Formula, Space group, Case, Method, Result, expt.
trigonal Zr2TaC3, P-3m1, -, DFT-r2SCAN, cell parameter a 3.265 Å; unit-cell edge length c 8.032 Å; mass per unit volume 8.946 g/cc; mean nearest-neighbor separation 2.292 Å; shortest interatomic contact 2.258 Å, -
orthorhombic Ge3Si, Pmm2, "Al atom occupying a Ge lattice site (site 3 of 3), under -3% of biaxial strain in the (100) plane ({110} on the underlying cubic axes), 1 in 48", DFT-PBEsol, cell parameter a 3.858 Å; unit-cell parameter b 4.031 Å; unit-cell edge length c 5.441 Å; ⟨d⟩ from the doped site to its 4 NNs 2.404 Å; relative change in volume per atom -0.110 %, -
hexagonal ReO3, P6322, "vanadium atom occupying a Re lattice site, under +1.5% of biaxial strain in the (0001) plane, 1 in 6", DFT-PBEsol, cell parameter a 4.920 Å; unit-cell edge length c 4.377 Å; ⟨d⟩ from the doped site to its 6 NNs 1.888 Å; relative change in volume per atom -0.471 %, -
Si6C5Ge, Cm, "As substituting for C (site 3 of 5), 1 in 15", DFT-PBE, cell parameter a 10.99 Å; unit-cell parameter b 3.240 Å; unit-cell edge length c 9.679 Å; mean nearest-neighbor distance dNN of the dopant site 1.980 Å; relative change in volume per atom 4.164 %, -
half-Heusler MgAuSn, F-43m, -, DFT-PBE, cell parameter a 6.509 Å; mass per unit volume 8.189 g/cc; mean nearest-neighbor separation 2.818 Å; average bond length from Au to its 8 closest atoms 2.818 Å, a = 6.41 Å (diffraction)
monoclinic GaAl3P4, Cc, "C atom occupying a P lattice site (site 2 of 4), 6.25% C", DFT-r2SCAN, cell parameter a 13.23 Å; unit-cell parameter b 7.644 Å; unit-cell edge length c 6.647 Å; ⟨d⟩ from the doped site to its 4 NNs 2.033 Å; relative change in volume per atom -2.994 %, -
orthorhombic ThAu, Cmcm, "Ba atom occupying a Th lattice site, 1 in 12", DFT-r2SCAN, cell parameter a 3.965 Å; unit-cell parameter b 11.48 Å; unit-cell edge length c 4.688 Å; ⟨d⟩ from the doped site to its 7 NNs 3.332 Å; relative change in volume per atom 2.309 %, -
orthorhombic Hf2CSi, Pmn21, -, DFT-PBEsol, cell parameter a 3.195 Å; unit-cell parameter b 7.082 Å; unit-cell edge length c 5.460 Å, -
rhombohedral FePd, R-3m, -, DFT-PBEsol, cell parameter a 2.672 Å; unit-cell edge length c 12.86 Å, -
AlOCl, Pmmn, "P substituting for O, 1 in 8", PBE+D3(BJ), cell parameter a 3.143 Å; unit-cell parameter b 3.853 Å; unit-cell edge length c 7.795 Å; ⟨d⟩ from the doped site to its 4 NNs 2.397 Å; relative change in volume per atom 5.404 %, -
tetragonal ThOs2Si2, I4/mmm, "Au atom occupying an Os lattice site, 1 in 10", DFT-r2SCAN, cell parameter a 4.208 Å; unit-cell edge length c 9.896 Å; ⟨d⟩ from the doped site to its 4 NNs 2.537 Å; relative change in volume per atom 0.592 %, -
trigonal SrCa2F6, P-3m1, -, DFT-PBEsol, cell parameter a 3.921 Å; unit-cell edge length c 9.566 Å; mass per unit volume 3.674 g/cc; mean nearest-neighbor separation 2.349 Å; shortest interatomic contact 2.310 Å, -